r²SCAN gives rhombohedral HfTiC2 [R-3m, #166] a bulk modulus of 250 GPa, a shear modulus of 189 GPa and a Young's modulus of 452 GPa.

r²SCAN predicts that tetragonal lithium orthovanadate (Li3VO4) [I-42m, #121] has a bulk modulus of 71 GPa, a shear modulus of 39 GPa and a Young's modulus of 99 GPa.

r²SCAN+rVV10 predicts that orthorhombic K2InSb2 [Pnma, #62] has a bulk modulus of 15 GPa, a shear modulus of 8 GPa and a Young's modulus of 20 GPa.

r²SCAN+rVV10 gives hexagonal sodium iodide (NaI) [P6_3/mmc, #194] a bulk modulus of 19 GPa, a shear modulus of 10 GPa and a Young's modulus of 26 GPa. Experiment gives NaI (Fm-3m) a bulk modulus of 16.1 GPa (295 K, average of room-temperature measurements in Landolt-Börnstein), a shear modulus of 8.5 GPa (polycrystal, 298 K) and a Young's modulus of 22 GPa.

r²SCAN gives triclinic KCO2(NO3) [P1, #1] a bulk modulus of 8 GPa, a shear modulus of 5 GPa and a Young's modulus of 12 GPa.

r²SCAN predicts that CsRb2LuF6 [Pc] has a bulk modulus of 32 GPa, a shear modulus of 10 GPa and a Young's modulus of 28 GPa.

r²SCAN+rVV10 predicts that monoclinic Rh3Te4 [C2/m, #12] has a bulk modulus of 112 GPa, a shear modulus of 45 GPa and a Young's modulus of 120 GPa.

r²SCAN gives hexagonal Zr4P3Te [P6_3/mmc, #194] a bulk modulus of 125 GPa, a shear modulus of 73 GPa and a Young's modulus of 183 GPa.

r²SCAN gives orthorhombic Re2P [Pnma, #62] a bulk modulus of 316 GPa, a shear modulus of 197 GPa and a Young's modulus of 489 GPa. As measured, it has a bulk modulus of 304 GPa (powder).

GGA-PBE predicts that ScZr3Cd4 [I4/mmm] has a bulk modulus of 87 GPa, a shear modulus of 26 GPa and a Young's modulus of 72 GPa.

r²SCAN predicts that triclinic Al2VO4(PO4) [P1, #1] has a bulk modulus of 24 GPa, a shear modulus of 22 GPa and a Young's modulus of 50 GPa.

r²SCAN+rVV10 predicts that trigonal TlZnMoO4(OH) [P3_1, #144] has a bulk modulus of 28 GPa, a shear modulus of 7 GPa and a Young's modulus of 20 GPa.

r²SCAN+rVV10 predicts that tetragonal MgBeCl4 [I-4, #82] has a bulk modulus of 15 GPa, a shear modulus of 8 GPa and a Young's modulus of 21 GPa.

r²SCAN gives cubic PdPb2 [Fm-3m, #225] a bulk modulus of 71 GPa, a shear modulus of 15 GPa and a Young's modulus of 42 GPa.

r²SCAN predicts that cubic ZrAuAl [F-43m, #216] has a bulk modulus of 128 GPa, a shear modulus of 60 GPa and a Young's modulus of 156 GPa.

r²SCAN predicts that rhombohedral Zr2B [R-3m, #166] has a bulk modulus of 125 GPa, a shear modulus of 65 GPa and a Young's modulus of 166 GPa.

r²SCAN gives CsLuO2 [I-42d] a bulk modulus of 45 GPa, a shear modulus of 16 GPa and a Young's modulus of 43 GPa.

r²SCAN gives tetragonal KNa(N3)2 [P4/mcc, #124] a bulk modulus of 29 GPa, a shear modulus of 16 GPa and a Young's modulus of 40 GPa.

r²SCAN gives tetragonal ThRu2Ge2 [I4/mmm, #139] a bulk modulus of 164 GPa, a shear modulus of 78 GPa and a Young's modulus of 203 GPa.

r²SCAN gives RaWO4 [I41/a] a bulk modulus of 59 GPa, a shear modulus of 23 GPa and a Young's modulus of 60 GPa.

r²SCAN gives LiCl [P63mc] a bulk modulus of 26 GPa, a shear modulus of 9 GPa and a Young's modulus of 25 GPa. In the lab, LiCl (Fm-3m) shows a bulk modulus of 29.8 GPa and a shear modulus of 19.3 GPa. In the lab, LiCl (NaCl structure, Fm-3m) shows a Young's modulus of 47.97 GPa (polycrystal, 298 K, Voigt-Reuss-Hill average of single-crystal constants, from single-crystal elastic constants).

r²SCAN gives cubic LiLuTl2 [Fm-3m, #225] a bulk modulus of 50 GPa, a shear modulus of 25 GPa and a Young's modulus of 65 GPa.

r²SCAN predicts that rhombohedral TlAcSe2 [R-3m, #166] has a bulk modulus of 36 GPa, a shear modulus of 19 GPa and a Young's modulus of 48 GPa.

r²SCAN gives rhombohedral CsCaTaO4 [R-3, #148] a bulk modulus of 44 GPa, a shear modulus of 17 GPa and a Young's modulus of 44 GPa.

r²SCAN predicts that ZrAuTl [F-43m] has a bulk modulus of 114 GPa, a shear modulus of 47 GPa and a Young's modulus of 123 GPa.